DFT results

Task: estimate the MACE-MPA-0 (machine-learned potential) result for orthorhombic Pt₂KCsO₄ (Amm2) (remark: doubtful: it relaxed to a cell whose proportions differ from the given one's by over 8%).
Answer: lowest zone-center optical phonon frequency (negative if imaginary) 42.75 cm-1

Task: estimate the DFT-HSE06 result for cubic La₄Si₃ (I-43d).
Answer: average DOS within approximately ±0.4 eV of the Fermi level 0.322 states/eV per atom

Q: What does r2SCAN+rVV10 give for Mg on the Ca site (MgCa) in monoclinic AuCaSrN (P2₁/m) (site fraction 1/8)?
A: The substitutional energy is 0.55 eV.

Q: What does BLYP give for a neutral Mg-on-In antisite defect (Mg_In) (site 2 of 2) in rhombohedral VIn₂MgO₆ (R3) (supercell of 40 atoms)?
A: The average DOS within approximately ±0.4 eV of the Fermi level is 0.270 states/eV per atom, the spin polarisation of the electronic states near the Fermi level is 79.42 %, the M_tot per cell is 2.999 μ_B and the maximum atom-resolved spin moment is 0.848 μ_B.

Task: estimate the DFT-r2SCAN result for the (110) surface plane of orthorhombic InSc₂Mg (Pmmm) (t_film = 7.7 Å).
Answer: surface energy per unit area 1.15 J/m^2

Q: What does HSE12s give for the (11-20) surface of LaZnSi (P63/mmc) (6.3 Å film)?
A: The computed energy band gap is 0.00 eV.

Q: What does DFT-r2SCAN give for BaAuGe (P-6m2)?
A: The average DOS within approximately ±0.2 eV of the Fermi level is 0.785 states/eV per atom and the mean Fermi speed is 3.837 10⁵ m/s.

Q: What does mBEEF give for tetragonal SnZn₂AuSr (I4mm)?
A: The average DOS within approximately ±0.2 eV of the Fermi level is 0.356 states/eV per atom.

Task: estimate the PET-MAD-S 1.6 (machine-learned potential) result for a neutral Nb self-interstitial (Nbᵢ) in monoclinic Nb₃CaO₈ (Cm) (36-atom supercell, referenced to the pure elements).
Answer: E_f 1.13 eV

Task: estimate the PBEsol+SOC result for monoclinic Pb₃SSe₂ (P2₁/m) (remark: doubtful: the gap is so narrow that the bands may be crossed or inverted).
Answer: computed lowest direct band-gap energy E_dir 0.050 eV

Q: What does DFT-r2SCAN give for the (001) surface plane of orthorhombic SnIrY (Pnma) (t_film = 4.0 Å)?
A: The surface energy per unit area is 1.18 J/m^2.

Task: estimate the HISS result for the (311) surface plane of cuprite (Cu₂O) (t_film = 7.6 Å).
Answer: conduction band minimum below the vacuum level 5.01 eV
Measurements on Cu2O (cuprite, Pn-3m) find an electron affinity of 3.1 eV (300 K, approximate).

Q: What does r2SCAN+SOC give for hexagonal Ga₃PdLa₃Ge₂ (P-62m)?
A: The ΔEf is -0.82 eV per atom.

Task: estimate the r2SCAN+D3(BJ)-ATM result for S on the O site (S_O) (site 3 of 3) in monoclinic V₂Y₂O₇ (C2/m) (site fraction 1/21).
Answer: M_tot per cell 6 μ_B and maximum atom-resolved spin moment 1.223 μ_B

Q: What does B1WC give for a neutral H interstitial defect (Hᵢ) in rhombohedral Rb₂O (R-3m) (supercell of 24 atoms) (remark: doubtful)?
A: The M_tot per cell is 0.500 μ_B and the maximum atom-resolved spin moment is 0.007 μ_B.

Q: What does rev-vdW-DF2 give for monoclinic SnGeAs₄Te₈ (C2/m)?
A: The GeAs₂Te₄–SnAs₂Te₄ mixing energy (R-3m endmembers as reference) is 3.521 meV per atom.

Q: What does DFT-PBEsol give for tetragonal SnMg₄Sb (P4/mmm)?
A: The lowest zone-center optical phonon frequency (negative if imaginary) is 71.15 cm-1.

Q: What does DFT-HSE06 give for the (100) surface plane of tetragonal Zn₅Au₂Ir (I4/mmm) (t_film = 4.0 Å)?
A: The average DOS within approximately ±0.2 eV of the Fermi level is 0.283 states/eV per atom.

Task: estimate the RS-DDH result for wurtzite GaP (P63mc).
Answer: computed widest DOS gap near the Fermi level EF 2.019 eV and computed highest occupied to lowest unoccupied eigenvalue gap 2.019 eV
Experimentally, GaP (wurtzite, P63mc) has a band gap of 2.13 eV (nanostructure, 4 K).

Task: estimate the SCAN+rVV10 result for KNaCdSnS4 (I-4).
Answer: hole effective mass mh* harmonically averaged over directions 0.933 m0

Task: estimate the DFT-PBEsol result for orthorhombic CuAgCa₄N₂ (Amm2).
Answer: lowest zone-center optical phonon frequency (negative if imaginary) 72.27 cm-1

Task: estimate the DFT-r2SCAN result for a neutral S vacancy (VS) (site 3 of 3) in tetragonal Y₈S₇ (I4/mmm) (30-atom simulation cell, S-rich chemical potentials).
Answer: E_f 4.52 eV

Q: What does PET-OMAD-S (machine-learned potential) give for orthorhombic MgGeSbAs (I2₁2₁2₁)?
A: The volume is 27.7 Å³/atom.

Q: What does DFT-PBEsol give for the (100) surface plane of tetragonal CoFe₈ (I4/mmm) (t_film = 8.4 Å)?
A: The net magnetic moment μ is 2.50 μB/atom.

Q: What does r2SCAN+D3(BJ) give for NbTi2Mo2S10 (Cm)?
A: The cell length a is 27.45 Å, the cell parameter along the b axis is 3.249 Å and the cell length c is 6.297 Å.

Task: estimate the DFT-r2SCAN result for the (10-10) surface of Rb2AgCoCl6 (P-3m1) (17.8 Å film).
Answer: surface energy per unit area 0.13 J/m^2

Q: What does DFT-r2SCAN give for a neutral Te vacancy (next to 2 Cd and 2 Hg) in Cd5Hg3Se6Te2 (P1) (32-atom cell)?
A: The average nearest-neighbor outward relaxation at the defect site is -0.257 Å and the largest displacement magnitude among host-lattice atoms is 1.040 Å.

Task: estimate the PBEsol+D3 result for the (010) surface plane of monoclinic Al₅As₃Sb₂ (Cm) (t_film = 8.3 Å).
Answer: computed energy band gap 0.88 eV

Task: estimate the DFT (LDA) result for rhombohedral Sn₂Pb₂S₃Se (R-3m).
Answer: lowest zone-center optical phonon frequency (negative if imaginary) 30.67 cm-1

Task: estimate the DFT-HSE06 result for tetragonal AlZnIr₂ (P4/mmm).
Answer: average DOS within approximately ±0.4 eV of the Fermi level 0.190 states/eV per atom

Q: What does BEEF-vdW give for rhombohedral Bi₂PbS₄ (R-3m)?
A: The computed lowest direct band-gap energy E_dir is 1.206 eV.

Q: What does DFT-r2SCAN give for a neutral N vacancy (VN) (site 1 of 3) in monoclinic AlSc₃Y₂N₆ (C2) (48-atom supercell, referenced to the pure elements)?
A: The E_f is 3.47 eV.